{"compound": "trigonal HfMoCN", "space_group": "P3m1", "method": "PW91", "DOS within ~0.2 eV of EF [states/eV per atom]": 0.369, "average Fermi velocity [10⁵ m/s]": 3.823}
{"compound": "triclinic ordered In4Ge0.5Si0.5O8", "space_group": "P-1", "method": "DFT (PBEsol)", "average volume per atom [Å³ per atom]": 13.1}
{"compound": "SnTe2", "space_group": "P63mc", "method": "PBE+D3(BJ)", "bulk elastic modulus [GPa]": 48}
{"compound": "MoAg", "space_group": "Cmmm", "system": "+2.4% uniaxial strain along [100]", "method": "DFT (PBE)", "DOS within ~0.2 eV of EF [states/eV per atom]": 0.697, "average Fermi velocity [10⁵ m/s]": 5.642, "strain energy Es [meV/atom]": 1.153, "stress along the uniaxial loading direction (positive for tension) [GPa]": 0.698}
{"compound": "NbMoS4", "system": "two-dimensional crystal", "method": "DFT (PBEsol)", "DOS within ~0.2 eV of EF [states/eV per atom]": 0.491}
{"compound": "monoclinic Al5BN3Sb3", "space_group": "Cm", "system": "at 3 gigapascals", "method": "DFT (r2SCAN)", "crystal density [g/cm³]": 4.799, "average nearest-neighbor distance ⟨dNN⟩ [Å]": 2.057, "mean bond length between the Sb site and its 4 nearest neighbours [Å]": 2.778}
{"compound": "Mn2SeTe", "space_group": "P-6m2", "method": "DFT (PBE)", "remark": "not the ground state", "ΔEf [eV/atom]": -0.20}
{"compound": "zinc-blende InAs", "space_group": "F-43m", "system": "-1% biaxial strain in the (001) plane", "experiment": "unstrained InAs (F-43m): band gap 0.36 eV", "method": "PBEsol0", "calculated VBM–CBM gap [eV]": 0.34}